Calculated properties

HSE run on NdAlO₃ in Imma, #74 (remark: 4f levels left out) finished: theoretical least direct gap = 5.26 eV
HSE run on La₂Hf₂O₅S₂ in I4/mmm, #139 finished: theoretical least direct gap = 3.28 eV, theoretical band gap with spin-orbit coupling = 3.21 eV
HSE run on Ra₄BaO₅ in R3̄m, #166 finished: theoretical least direct gap = 3.75 eV
HSE run on Ag2CdGeSe4 in I-4 finished: theoretical least direct gap = 1.16 eV, theoretical band gap with spin-orbit coupling = 1.08 eV
HSE run on fergusonite LuNbO₄ finished: theoretical least direct gap = 5.32 eV, theoretical band gap with spin-orbit coupling = 5.23 eV
r²SCAN+rVV10 run on Sr₄CdCl₁₀ in I4/m, #87 finished: theoretical least direct gap = 3.55 eV
HSE run on Ca₃TeSe₂ in P6₃/mmc, #194 finished: theoretical least direct gap = 3.17 eV, theoretical band gap with spin-orbit coupling = 2.00 eV
HSE run on La₂N₃ in I4̄3d, #220 finished: theoretical least direct gap = 1.00 eV
HSE run on Ra₂CdO₃ in C2/c, #15 finished: theoretical least direct gap = 2.97 eV, theoretical band gap with spin-orbit coupling = 2.93 eV
HSE run on Ba3Ir2O9 in P63/mmc finished: theoretical least direct gap = 2.25 eV
HSE run on Bi2MgO6 in Pbcn finished: theoretical least direct gap = 0.72 eV [experiment: Bi2MgO6 (trirutile, P42/mnm): band gap = 1.66 eV (powder, UV-Vis diffuse reflectance)]
HSE06+D3 run on Mg₃ZnO₃(OH)F in P3̄m1, #164 finished: theoretical least direct gap = 2.14 eV, density = 3.98 g/cm³, energy above competing phases = 59 meV/atom
HSE run on AlF₃ in Pmmn, #59 finished: theoretical least direct gap = 10.20 eV [experiment: AlF3 (R-3c): band gap = 11.0 eV (approximate value)]
HSE run on Sc₂Ge₃Cl₁₂ in P31m, #157 finished: theoretical least direct gap = 3.79 eV, theoretical band gap with spin-orbit coupling = 3.73 eV
HSE run on KCuIr2S4 in P-3m1 finished: theoretical least direct gap = 2.45 eV, theoretical band gap with spin-orbit coupling = 2.22 eV
HSE run on MoSb2O8 in P21 finished: theoretical least direct gap = 2.90 eV
HSE run on ordered Ga₀.₅Al₁.₅O₃ in R3̄, #148 finished: theoretical least direct gap = 6.94 eV [experiment: Ga0.5Al1.5O3 (alloy, R-3c): band gap = 7.88 eV (film, XPS energy-loss onset)]
HSE run on RbLi₂Bi₃Se₆ in C2/m, #12 finished: theoretical least direct gap = 2.00 eV, theoretical band gap with spin-orbit coupling = 1.08 eV
r²SCAN+rVV10 run on Rb₃VOSe₃ in Pnma, #62 finished: theoretical least direct gap = 1.91 eV
HSE run on CaMgO₂ in Pnma, #62 finished: theoretical least direct gap = 4.98 eV
HSE run on Na₃Zn₄InF₁₂ in Pm, #6 finished: theoretical least direct gap = 4.50 eV, theoretical band gap with spin-orbit coupling = 3.73 eV
HSE run on RbBaSrYTi₄O₁₂ in P2/c, #13 finished: theoretical least direct gap = 5.98 eV, theoretical band gap with spin-orbit coupling = 5.89 eV, density = 4.02 g/cm³, energy above competing phases = 30 meV/atom
HSE run on Ba3Ge4S in I4/mcm finished: theoretical least direct gap = 0.88 eV, theoretical band gap with spin-orbit coupling = 0.88 eV
HSE run on TlAuTe2 in P4/mbm finished: theoretical least direct gap = 0.98 eV, theoretical band gap with spin-orbit coupling = 0.15 eV, density = 8.13 g/cm³, energy above competing phases = -4 meV/atom
HSE run on β-P₄S₃I₂ finished: theoretical least direct gap = 2.45 eV
HSE run on K₄MgCl₆ in R3̄c, #167 finished: theoretical least direct gap = 6.53 eV
r²SCAN+rVV10 run on SiTeSe in I2₁2₁2₁, #24 finished: theoretical least direct gap = 1.56 eV
HSE run on Ge₃Mo₂O₁₂ in C2/c, #15 finished: theoretical least direct gap = 3.89 eV, theoretical band gap with spin-orbit coupling = 3.86 eV
r²SCAN run on Ca4ZnO5 in R-3m finished: theoretical least direct gap = 3.96 eV
HSE run on Al₂V₃O₈ in P4₃2₁2, #96 finished: theoretical least direct gap = 1.51 eV
HSE run on 4H-ZnSe finished: theoretical least direct gap = 2.50 eV [experiment: ZnSe (zincblende, F-43m): band gap = 2.7 eV (298 K)]
HSE run on Ag₈V₇MoF₄₈ in C2/m, #12 finished: theoretical least direct gap = 0.16 eV